{"compound": "Ruddlesden–Popper Li2SrNb2O7", "space_group": "No. 139", "system": "(001) biaxial strain, ε = +2%", "method": "GGA-PBE", "electron effective mass [m₀]": 0.44}
{"compound": "InNaO", "space_group": "No. 123", "method": "GGA-PBEsol", "lattice parameter a [Å]": 3.348, "c lattice constant [Å]": 4.446, "density [g/cm3]": 5.127, "average nearest-neighbor distance [Å]": 2.271, "minimum first-shell distance around In [Å]": 2.223, "largest In–ligand distance in the first coordination shell [Å]": 2.223}
{"compound": "ZrRe2O8", "space_group": "No. 164", "method": "GGA-PBE", "calculated band gap E_g [eV]": 0.00}
{"compound": "Tl2SnTe3", "space_group": "No. 12", "system": "(001) biaxial strain, ε = -1.2%", "method": "rev-vdW-DF2", "V/N [A^3/atom]": 35.0}
{"compound": "InGaSb2", "space_group": "P3m1", "method": "PBE+D3(BJ)", "remark": "doubtful", "elastic stiffness constant C44 [GPa]": 18.58, "ν_H": 0.288, "Vickers hardness (empirical model) [GPa]": 3.277, "longitudinal sound velocity v_l (polycrystalline) [km s⁻¹]": 3.639, "transverse wave speed c_T in a polycrystalline solid [km s⁻¹]": 1.985, "θ_D^el [K]": 207.1}
{"compound": "K2AuMnF6", "space_group": "Fm-3m", "system": "on the lattice of K2AgMnF6", "method": "GGA-PBEsol", "N(E) within ~0.2 eV of E_F [states/eV per atom]": 0.133, "electron spin polarization in an energy window around E_F [%]": 100, "largest local magnetic moment (spin contribution) [Bohr magnetons]": 3.328}
{"compound": "Sc2Ti2O7", "space_group": "No. 12", "method": "GGA-PBEsol", "lattice parameter a [Å]": 6.340, "unit-cell edge length b [Å]": 8.863, "c lattice constant [Å]": 5.166, "density [g/cm3]": 3.460, "average nearest-neighbor distance [Å]": 1.872, "β (conventional cell) [deg]": 100.2}
{"compound": "Ca4ZnO5", "space_group": "No. 139", "method": "GGA-PBE", "remark": "doubtful", "harmonic average of the effective mass of holes over crystal directions [m₀]": 1.100}
{"compound": "LiZn", "space_group": "R-3m", "method": "PET-MAD-S 1.6 (machine-learned potential)", "ΔE_f [eV atom⁻¹]": -0.12}
{"compound": "Ag2CoSn", "space_group": "No. 129", "method": "PET-OMat-S (machine-learned potential)", "compression modulus [GPa]": 93}
{"compound": "brookite TiO2", "space_group": "Pbca", "observed": "a = 5.138 Å (single crystal, 298 K, single-crystal X-ray diffraction, on the paper's own axes), density = 4.12 g/cm³ (brookite, X-ray)", "method": "GGA-PBE", "lattice parameter a [Å]": 5.179, "unit-cell edge length b [Å]": 9.263, "c lattice constant [Å]": 5.505, "density [g/cm3]": 4.017, "average nearest-neighbor distance [Å]": 1.888, "minimum first-shell distance around Ti [Å]": 1.867}
{"compound": "CuHf", "space_group": "Pm-3m", "method": "r²SCAN", "remark": "doubtful", "N(E) within ~0.2 eV of E_F [states/eV per atom]": 1.498}